crystal; space group; case; experimental value; theory; remark; result
ordered Hf0.4Ti0.6N; C2/m; (001) biaxial strain, ε = -0.8%; -; DFT (PBEsol); -; "longest distance from Ti to its first shell of neighbours 2.182 Å; strain normal to the (001) plane 0.484 %"
Ti4CN; I-4m2; -1% strain applied along the [100] axis; -; GFN1-xTB (tight binding); -; "energy relative to the unstrained cell 0.631 meV/atom; uniaxial stress, positive in tension -1.775 GPa"
ordered Sn0.5Si1.5GeC; P3m1; -; -; GFN1-xTB (tight binding); -; density of states within about 0.4 eV of the Fermi level 0.116 states/eV per atom
ordered Hf0.5Zr0.5S2; P-3m1; (0001) biaxial strain, ε = -1.2%; -; PBE+D3(BJ); -; electron effective mass 0.56 electron masses
RuNiAl2; P4mm; +0.5% strain applied along the [001] axis; -; RPBE; -; theoretical band gap 0.00 eV
MgCdHgSe3; P3m1; -1.6% biaxial strain in the (11-20) plane; -; PBEsol+D3(BJ); -; theoretical band gap 0.38 eV
TiW; P21/m; +1% biaxial strain in the (001) plane; -; DFT (PBEsol); -; "longest distance from W to its first shell of neighbours 3.249 Å; strain normal to the (001) plane -1.135 %"
Si5C7; Cm; (010) biaxial strain, ε = +0.5%; -; DFT (PBEsol); -; volume 10.5 Å³ per atom
antifluorite dipotassium sulfide; -; -; -; r2SCAN meta-GGA; -; theoretical smallest direct gap 2.958 eV
Ga2TeSe; P-6m2; at 4 GPa; GaTe0.5Se0.5 (alloy, monoclinic, C2/m): band gap = 1.8 eV (nanostructure, photoluminescence); r2SCAN+D3(BJ); -; theoretical band gap 0.59 eV
Mg3SeTe2; P63mc; -; -; SevenNet-l3i5 (machine-learned potential); -; lowest optical phonon at the zone centre (negative if imaginary) 24.67 cm⁻¹
Cd3In2GeO8; Cm; -1.5% biaxial strain in the (001) plane; -; DFT (PBEsol); -; "energy relative to the unstrained cell 2.849 meV/atom; mean in-plane stress, positive in tension -2.234 GPa"
TlPbI3 (thallium lead triiodide); Pm-3m; -; -; DFT (PBE); doubtful; "mean electronic relative permittivity 5.992; long-wavelength refractive index (mean over directions) 2.448"
SrHg2; P6/mmm; -; -; PET-MAD-S 1.6 (machine-learned potential); -; bulk modulus 32 GPa
ScBN2; P-6m2; -; -; rev-vdW-DF2; -; "density 2.459 g/cm³; mean distance to the nearest neighbour 1.831 Å; lattice constant a 3.171 Å; lattice constant c 6.497 Å; mean distance from the Sc site to its 3 nearest neighbours 1.831 Å"
Pb3Ti2SnO9; Cm; -; -; DFT (PBEsol); doubtful; electron effective mass 1.36 electron masses
HfGeSi2O8; C2; -; -; DFT (PBE); -; theoretical smallest direct gap 4.533 eV
ordered GaSe0.5S0.5; P-6m2; (0001) biaxial strain, ε = -1%; -; PBE+D3(BJ); -; "lattice constant a 3.645 Å; lattice constant c 15.70 Å; density 4.604 g/cm³; mean distance to the nearest neighbour 2.398 Å; shortest distance from S to its first shell of neighbours 2.358 Å; longest distance from S to its first shell of neighbours 2.358 Å"
parascandolaite (potassium magnesium trifluoride); -; (001) biaxial strain, ε = +3.6%; unstrained KMgF3 (Pm-3m): volume = 12.70 Å³/atom (diffraction); DFT (PBE); -; volume 13.9 Å³ per atom
Sn (elemental tin); P63/mmc; -; Sn (beta-Sn, body-centred tetragonal, I41/amd): highest zone-centre phonon = 125.1 cm⁻¹ (300 K, Raman scattering); GFN1-xTB (tight binding); without LO-TO splitting; highest zone-center phonon 221 cm⁻¹
CaSrNb2O6; P4/mmm; -; -; SevenNet-0 (machine-learned potential); -; "elastic constant C44 38.82 GPa; Poisson's ratio (Hill average) 0.344; longitudinal speed of sound in a polycrystal 7.200 km/s; transverse speed of sound in a polycrystal 3.515 km/s; elastic Debye temperature 494.1 K"
MnPtNi6; P4/mmm; at the lattice parameters of MnCoNi6; -; DFT-LDA; -; theoretical band gap 0.00 eV
ordered Ba0.5Sr0.5HfO3; P4/mmm; -; -; HSE06 hybrid DFT; -; theoretical band gap 5.18 eV
B2 AlNi; -; -; shear modulus = 71.5 GPa (B2, 298 K), Young's modulus = 184 GPa (single crystal, aggregate average of measured single-crystal constants), Poisson's ratio = 0.31 (CsCl type (B2)); SevenNet-l3i5 (machine-learned potential); -; "shear modulus (Hill average) 45.23 GPa; Young's modulus (Hill average) 124.2 GPa; Poisson's ratio (Hill average) 0.373; longitudinal speed of sound in a polycrystal 6.139 km/s; transverse speed of sound in a polycrystal 2.765 km/s; elastic Debye temperature 405.3 K"
BaCuGaH6; F-43m; -; -; PET-OMat-S (machine-learned potential); without LO-TO splitting; highest zone-center phonon 1029 cm⁻¹
ordered Si0.5Ge2.5N4; Pm; +0.75% strain applied along the [001] axis; -; DFT (PBEsol); -; volume 12.1 Å³ per atom
Pt6PbSb; P4/mmm; -; -; RPBE; doubtful; density of states within about 0.2 eV of the Fermi level 0.550 states/eV per atom
ordered Ga0.5Al0.5Sb; P3m1; -; Ga0.5Al0.5Sb (alloy, F-43m): Knoop hardness = 335 kgf/mm², or 3.29 GPa (polycrystal); MACE-MPA-0+D3(BJ) (machine-learned potential); -; "elastic constant C44 22.64 GPa; Poisson's ratio (Hill average) 0.304; Vickers hardness (empirical estimate) 3.915 GPa; longitudinal speed of sound in a polycrystal 4.336 km/s; transverse speed of sound in a polycrystal 2.300 km/s; elastic Debye temperature 249.6 K"
HfPtSe4; P2/m; -; -; PBE+D3(BJ); without LO-TO splitting; highest zone-center phonon 224 cm⁻¹
wurtzite gallium(III) antimonide; P63mc; -; "GaSb (F-43m): Knoop hardness = 450 kgf/mm² (300 K), longitudinal speed of sound = 4.26 km/s (298 K), transverse speed of sound = 2.52 km/s; GaSb (zincblende, F-43m): Poisson's ratio = 0.31, Debye temperature = 266 K (300 K)"; DFT-LDA; -; "elastic constant C44 27.29 GPa; Poisson's ratio (Hill average) 0.246; Vickers hardness (empirical estimate) 5.146 GPa; longitudinal speed of sound in a polycrystal 4.203 km/s; transverse speed of sound in a polycrystal 2.439 km/s; elastic Debye temperature 266.2 K"
Pb2TiSnO6; Fm-3m; -; -; DFT (PBE); -; "lowest optical phonon at the zone centre (negative if imaginary) -132.1 cm⁻¹; mean electronic relative permittivity 7.093"
NaPb; P4/mmm; -; NaPb (I41/acd): volume = 31.04 Å³/atom (diffraction); DFT (PBEsol); -; volume 27.5 Å³ per atom